According to r2SCAN, Zr2PbO3 (space group P-6m2) (remark: doubtful: it includes the strain energy of another functional's geometry) has a ΔEf of -2.3 eV atom⁻¹. According to PW91, a 2D form of lead sulfide (PbS) has an ionization potential of 4.5 eV. According to MACE-MPA-0+D3(BJ) (machine-learned potential), lead hafnium titanium oxide (Pb3HfTi2O9) (space group Cm, #8) has a ΔEf of -2.6 eV atom⁻¹. According to PBE, Al3BN2P2 (space group Pm, #6) has a theoretical density of 2.836 g/cm^3, a mean nearest-neighbour (NN) spacing of 1.873 angstrom, a unit-cell edge length a of 5.344 angstrom, a cell length b of 3.377 angstrom, a c of 5.903 angstrom and a β angle of the conventional unit cell of 92.97 degrees. At the GW (G0W0@PBE) level, ordered In0.5Ga0.5P (space group P3m1, #156) (+3% strain along [11-20], no Poisson relaxation) shows a calculated Eg (direct) of 1.106 eV. As measured, unstrained In0.5Ga0.5P (alloy, F-43m) has a band gap of 1.9 eV (295 K). According to PBE, Li2O6PTa (space group R3, #146) has a wavenumber of the lowest-lying optical phonon at the Brillouin zone centre (negative if imaginary) of 172.4 cm-1. At the PBE level, ordered PbS0.2Te0.8 (space group I4/mmm, #139) shows a V/N of 34 A^3/atom. At the MACE-MPA-0 (machine-learned potential) level, tin cadmium selenide (SnCdSe2) (space group R-3m, #166) shows a ΔEf of -0.5 eV atom⁻¹.